Q: What does r2SCAN give for a 2D form of Sn₃Se₄S₂?
A: The valence band maximum below the vacuum level is 6.57 eV.

Q: What does PBE give for trigonal BaGeCO (P3m1) (remark: doubtful: it includes the strain energy of another functional's geometry)?
A: The enthalpy of formation is 0.14 eV/atom.

Experiment gives ZrOS (P213) a volume of 15.40 Å³/atom (diffraction).
Q: What does PBE give for tetragonal zirconium oxysulfide?
A: The cell volume per atom is 13.9 Å³/atom.

Task: estimate the PBEsol result for a 2D form of W₂S₃Se (uniaxial strain εxx = +1.5%, x ∥ shortest lattice vector).
Answer: in-plane lateral strain -0.305 %

Measurements on AuCu (P4/mmm) at ambient pressure find a volume of 14.39 Å³/atom (diffraction).
Q: What does EAM (force field) give for L10 AuCu (P4/mmm) (P = 3 GPa) (remark: doubtful: it relaxed to a cell whose proportions differ from the given one's by over 8%)?
A: The cell volume per atom is 13.9 Å³/atom.

Task: estimate the r2SCAN result for tetragonal TiTaRuCu (P4mm).
Answer: enthalpy of formation -0.28 eV/atom

Task: estimate the PBE result for TaNbRe2 (P2/m).
Answer: DOS near EF (about ±0.2 eV) 0.555 states/eV per atom and Fermi-surface average of vF 6.249 10⁵ m/s

Q: What does HSE06@PBE give for sinoite (disilicon dinitride oxide) (+3.6% isotropic strain within the (010) plane)?
A: The theoretical band gap is 5.81 eV.

Q: What does LDA give for La3ScO6 (P3m1)?
A: The enthalpy of formation is -3.73 eV/atom.

Q: What does PET-MAD-S 1.6 (machine-learned potential) give for monoclinic Hf₂Zr₂Si₃Ge (Pm) (+2.4% isotropic strain within the (001) plane)?
A: The cell volume per atom is 18.0 Å³/atom.

Task: estimate the PBE result for rhombohedral Ga₇P₄As₂Sb (R3m) (uniaxial strain ∥ [0001]: +0.75%).
Answer: strain energy Es 0.480 meV per atom and uniaxial normal stress (compression negative) 0.940 GPa

Task: estimate the PBE result for orthorhombic WMo (Cmmm) (+4.5% (010) biaxial strain, out-of-plane dimension fixed).
Answer: DOS near EF (about ±0.2 eV) 0.572 states/eV per atom, Fermi-surface average of vF 7.139 10⁵ m/s, strain energy Es 112.0 meV per atom and mean in-plane stress σ∥ (positive = tensile) 23.26 GPa

Task: estimate the WC result for Li2VNbO6 (R3).
Answer: enthalpy of formation -2.47 eV/atom

Q: What does r2SCAN give for Ca3PbSe4 (Pmmm)?
A: The enthalpy of formation is -1.90 eV/atom.

As measured, unstrained FeC2N2S2 (C2/m) has an ordered moment of 4.95 μB (for Fe, 10 K, neutron powder diffraction).
Q: What does optB88-vdW give for triclinic FeC₂N₂S₂ (P-1) (+0.8% isotropic strain within the (001) plane)?
A: The maximum atom-resolved spin moment is 1.842 Bohr magnetons.

Q: What does PBE give for RbWN2F (P4/mmm)?
A: The enthalpy of formation is -0.70 eV/atom.

Measurements on Mg2Pb (Fm-3m) at ambient pressure find a volume of 26.62 Å³/atom (diffraction).
Task: estimate the PBE+D3(BJ) result for antifluorite magnesium plumbide (P = 4 GPa).
Answer: cell volume per atom 23.9 Å³/atom

Task: estimate the HSE06@PBE result for monoclinic Sn₂S₃Se (Cm) (+2.4% isotropic strain within the (100) plane).
Answer: theoretical Eg (direct) 1.537 eV

In experiments on CoFe (Pm-3m), the volume is 11.66 Å³/atom (diffraction).
Q: What does PBE give for alpha′-CoFe?
A: The cell volume per atom is 11.5 Å³/atom.

Task: estimate the PBEsol result for Ba2FeNbO6 (P4/mmm).
Answer: a 3.994 Å, c-axis lattice parameter 8.262 Å, density 6.542 g/cm³, mean nearest-neighbour (NN) spacing 2.139 Å, shortest bond length from O to its first coordination sphere 1.962 Å and maximum distance from O to its first-shell neighbors 2.169 Å

Task: estimate the PBEsol result for trigonal Nb₃CS₂ (P-3m1) (P = 9 GPa).
Answer: cell volume per atom 13.4 Å³/atom

Q: What does PBEsol give for orthorhombic TiVO₄ (Pmc2₁)?
A: The DOS near EF (about ±0.4 eV) is 0.238 states/eV per atom, the spin polarisation of the electronic states near the Fermi level is 72.32 % and the maximum atom-resolved spin moment is 0.974 Bohr magnetons.

Q: What does PBEsol give for Mg4SnN4 (P-43m)?
A: The elastic stiffness constant C44 is 77.39 GPa, the polycrystalline Poisson's ratio ν (Hill average) is 0.226, the longitudinal wave velocity of the polycrystalline aggregate is 7.628 km/s, the polycrystalline transverse sound velocity is 4.540 km/s and the θD from elastic constants is 635.1 K.

Task: estimate the PBEsol result for cubic LiBaTiNbO₆ (F-43m).
Answer: effective mass of electrons 0.47 m_e

Task: estimate the PBE+rVV10L result for Hf3VCN3 (Amm2) (+1.5% shear strain between [010] and [001]).
Answer: DOS near EF (about ±0.2 eV) 0.363 states/eV per atom, spin polarisation of the electronic states near the Fermi level 12.09 % and maximum atom-resolved spin moment 0.968 Bohr magnetons

Q: What does LDA give for orthorhombic Pb₂Ti₂P₃F₃ (Pmmm)?
A: The DOS near EF (about ±0.2 eV) is 0.500 states/eV per atom.

Task: estimate the vdW-DF-C09 result for HfTiGe2 (Cmmm).
Answer: cell volume per atom 17.2 Å³/atom

When MgZnO2 (alloy, P63mc) is measured, the band gap is 4.5 eV (film).
Q: What does HSE06@PBE give for orthorhombic MgZnO₂ (Ima2)?
A: The theoretical Eg (direct) is 3.584 eV.

Task: estimate the PBE result for tetragonal Ta₃VS₁₀ (P4mm) (P = 3 GPa).
Answer: cell volume per atom 31.3 Å³/atom

Q: What does PBE give for trigonal InGaAs₂ (P3m1) (+1.5% isotropic strain within the (11-20) plane)?
A: The cell volume per atom is 27.3 Å³/atom.

Experimentally, BiOBr (P4/nmm) has a smallest direct gap of 3.0 eV (293 K, optical absorption).
Task: estimate the GW (G₀W₀@LDA) result for tetragonal bismuth oxybromide.
Answer: theoretical Eg (direct) 3.684 eV

Q: What does PBEsol give for SnSi2C3 (I-4m2)?
A: The effective mass of electrons is 0.29 m_e.